crystal	symmetry	system	theory	remark	top optical phonon [cm⁻¹]	observed
Cd3Ga3As3SeS2	Cm	-	SevenNet-0 (machine-learned potential)	without LO-TO splitting	266	-
Mg1 Sb1 Sr1	I4/mmm	-	HSE06 hybrid DFT	without LO-TO splitting	228	-
V3N	P6322	-	MACE-MPA-0 (machine-learned potential)	without LO-TO splitting	575	-
Ge1 Si9	I-4	-	DFT (PBEsol)	without LO-TO splitting	502	-
K2HfTeO6	Fm-3m	-	DFT (PBEsol)	without LO-TO splitting	838	-
Si3Sn	C2/m	-	r2SCAN meta-GGA	without LO-TO splitting	476	-
chalcopyrite copper indium selenide	-	-	PET-OMat-S (machine-learned potential)	without LO-TO splitting	197	highest zone-centre phonon = 212 cm⁻¹ (unpolarised far-infrared reflectivity)
As2 Eu1 Mg2	P-3m1	(0001) biaxial strain, ε_∥ = -1.5%, ε_⊥ = 0	CHGNet 0.3.0 (machine-learned potential)	without LO-TO splitting	242	-
Bi3 Rb3 S1 Se3 Te2	Cm	-	HSE06 hybrid DFT	without LO-TO splitting	214	-
NiB (nickel monoboride)	Pnma	-	SevenNet-0 (machine-learned potential)	without LO-TO splitting	682	-
Hf3 S4 Se2	P3m1	-	MACE-MPA-0+D3(BJ) (machine-learned potential)	without LO-TO splitting	325	-
Au1 Mo1 Pt1 Ta1	Pmmm	keeping the TaMoRhPt lattice	HSE06 hybrid DFT	without LO-TO splitting	229	-
As1 Ga3 N3 Sb1	P3m1	keeping the Ga3AlN3As lattice	r2SCAN meta-GGA	without LO-TO splitting	761	-
AlB3PAs3	Pm	-	GFN1-xTB (tight binding)	without LO-TO splitting	683	-
SrSnO3 (strontium tin oxide)	Imma	shear strain of +2.25% between the [010] and [100] directions	r2SCAN meta-GGA	without LO-TO splitting	763	-
Be1 Se2 Sn1	P63mc	-	BEEF-vdW	without LO-TO splitting	455	-
tetradymite-type Bi2Te2Se	R-3m	shear strain of +3.6% between the [11-20] and [1-100] directions	PET-MAD-S 1.6+D3(BJ) (machine-learned potential)	without LO-TO splitting	151	Bi2Te2Se (R-3m): highest zone-centre phonon = 155 cm⁻¹ (at 10 K, by Raman scattering, on a single crystal)
zinc-blende GaN	F-43m	-	DFT (PBEsol)	without LO-TO splitting	534	highest zone-centre phonon = 552 cm⁻¹
2H-tantalum disulphide	P63/mmc	+1.5% axial strain in the [11-20] direction	r2SCAN+D3(BJ)	without LO-TO splitting	406	unstrained TaS2 (2H, P63/mmc): highest zone-centre phonon = 400 cm⁻¹ (Raman spectroscopy)
Al2 B2 N5 Y1	Imm2	-	HSE06 hybrid DFT	without LO-TO splitting	944	-
Ag1 Ba1 Pd1 Sr1	Amm2	biaxial ε_∥ = -2%, (001) plane	r2SCAN meta-GGA	without LO-TO splitting	121	-
Rb2Ag2SeTe	P-6m2	-	r2SCAN meta-GGA	without LO-TO splitting	155	-
In2 Mg1	C2/m	-	DFT (PBEsol)	without LO-TO splitting	191	-
Hg1 O8 W2 Zn3	P1	+1.2% axial strain in the [001] direction	DFT (PBEsol)	without LO-TO splitting	888	-